First-principles data

- AlInO3 [R3c]: SevenNet-l3i5 (machine-learned potential) polycrystalline shear modulus in the Voigt-Reuss-Hill approximation 91.92 GPa, Young's modulus E in the Hill approximation 233.1 GPa, c11 346.6 GPa, c12 144.8 GPa, c13 82.44 GPa, c33 238.7 GPa
- 2H-Se2W [P6_3/mmc], under biaxial strain of -4.5% in the (0001) plane: PBE+D3(BJ) V/N 18.5 Å³ per atom; vs measured: unstrained Se2W (P63/mmc): volume 20.15 Å³/atom (diffraction)
- TiCoGa5 [P4/mmm], +1% uniaxial strain along [001]: PET-OMAD-S (machine-learned potential) V/N 14.8 Å³ per atom
- theta-CuGa2 [P4/mmm], under biaxial strain of +4.5% in the (001) plane: PBE+D3(BJ) density of states within about 0.2 eV of the Fermi energy 0.324 states/eV per atom, half-trace of the in-plane stress tensor (compression negative) 4.918 GPa
- η-Hf3N2 [R-3m], under biaxial strain of +2% in the (0001) plane: LDA V/N 13.6 Å³ per atom
- Br2CuFV [P2/m]: PBEsol V/N 19.6 Å³ per atom
- Al2Ga2InP5 [R3m]: PBE directional harmonic mean hole mass ⟨1/m_h*⟩⁻¹ 0.295 m0
- FeO3Sb [P4mm]: vdW-DF-cx net magnetization 0.00 μB per atom